PET-MAD-S 1.6 (machine-learned potential) run on SrZnPt2Sn in I-4m2 finished: average volume per atom = 22 A^3/atom
PBEsol run on ordered SnSe0.75Te0.25 in R-3m finished: average volume per atom = 27 A^3/atom
r2SCAN+SOC run on Co4ZrTaSi4 in Cmmm, biaxially strained by +1.6% in the (001) plane finished: average volume per atom = 13 A^3/atom
r²SCAN run on LaLu2In in P4/mmm finished: average volume per atom = 29 A^3/atom
r2SCAN+SOC run on BeZnPb2P2As2 in P1 finished: average volume per atom = 23 A^3/atom
PET-MAD-S 1.6 (machine-learned potential) run on Al2Ge2Se3S in Fmm2 finished: average volume per atom = 23 A^3/atom
vdW-DF-cx run on ordered Ga0.75Al0.25N in R3m finished: average volume per atom = 11 A^3/atom
r2SCAN+rVV10 run on V5Pb in Cmmm finished: average volume per atom = 15 A^3/atom
PBEsol run on TlScCl2F4 in C2/m finished: average volume per atom = 18 A^3/atom
rigid-ion Morse (force field) run on zinc zirconate in Pnma finished: average volume per atom = 12 A^3/atom
PBEsol run on In3AlSb2As2 in R3m, biaxially strained by +2.4% in the (0001) plane finished: average volume per atom = 31 A^3/atom
Hartree-Fock run on HgMg2SSe2 in P3m1 finished: average volume per atom = 27 A^3/atom
HISS run on Rb2PdF3Cl in Amm2 finished: average volume per atom = 23 A^3/atom
PET-OMat-S (machine-learned potential) run on Al2NP in Pmc21, biaxially strained by -1% in the (010) plane finished: average volume per atom = 15 A^3/atom
HISS run on Al3B2NAs4 in R3m finished: average volume per atom = 16 A^3/atom
r²SCAN run on niobium in Fddd, at 9 gigapascals finished: average volume per atom = 17 A^3/atom; vs measured: Nb (Im-3m) at ambient pressure: volume 18.07 Å³/atom (diffraction)
HSE06 run on FrCs4HBr4 in I4/m, +3% [100] uniaxial strain finished: average volume per atom = 48 A^3/atom
PBEsol run on AgZn2GaSe4 in I-42m, -1.2% uniaxial strain along [110] finished: average volume per atom = 23 A^3/atom
r2SCAN+rVV10 run on SrNiRuGe2 in I-4m2 finished: average volume per atom = 18 A^3/atom
PET-OMat-S (machine-learned potential) run on Mn3BiI3 in Pm (remark: not the ground state) finished: average volume per atom = 39 A^3/atom
r²SCAN run on VNb5N6 in P-62m finished: average volume per atom = 10 A^3/atom
GFN1-xTB (tight binding) run on ordered Si0.5Ge0.1Sn0.4 in R3m, at 4 gigapascals finished: average volume per atom = 25 A^3/atom
HSE06 run on GaVO4 in I-4, at 6 GPa finished: average volume per atom = 13 A^3/atom
LDA+U run on SrAg2O2 in I41/amd finished: average volume per atom = 16 A^3/atom
PET-OMat-S (machine-learned potential) run on CrTiHfN3 in Imm2 finished: average volume per atom = 10 A^3/atom
r2SCAN+D3(BJ) run on MgHgSi2As4 in I-4 finished: average volume per atom = 23 A^3/atom
MACE-MPA-0 (machine-learned potential) run on Pd3In in Pm-3m, -0.75% biaxial strain in the (111) plane finished: average volume per atom = 17 A^3/atom
r²SCAN run on LaSb2O4I in P4/mmm finished: average volume per atom = 18 A^3/atom
Tersoff (force field) run on ordered Ge0.25Si0.75 in Cc finished: average volume per atom = 19 A^3/atom
SevenNet-l3i5 (machine-learned potential) run on nickel arsenic sulfide in Pmn21 finished: average volume per atom = 16 A^3/atom; vs measured: NiAsS (P213): volume 15.34 Å³/atom (diffraction)
HSE06+D3(BJ) run on Sn3Se4Te2 in P-3m1 finished: average volume per atom = 26 A^3/atom
BEEF-vdW run on Hg3ZnSeTe3 in Pm finished: average volume per atom = 35 A^3/atom